Formula & Symmetry & System & Method & Result & measured \\
\hline
MoP & Amm2 & under +2% of biaxial strain in the (10-10) plane & LDA & DOS within ~0.4 eV of EF 0.417 states/eV per atom & - \\
ScPb2NbO6 & Amm2 & - & HSE06 & calculated maximum bandgap in the neighbourhood of the Fermi energy 3.890 eV; calculated occupied-unoccupied gap 3.890 eV & ScPb2NbO6 (alloy, Pm-3m): band gap = 3.2 eV (optical absorption edge) \\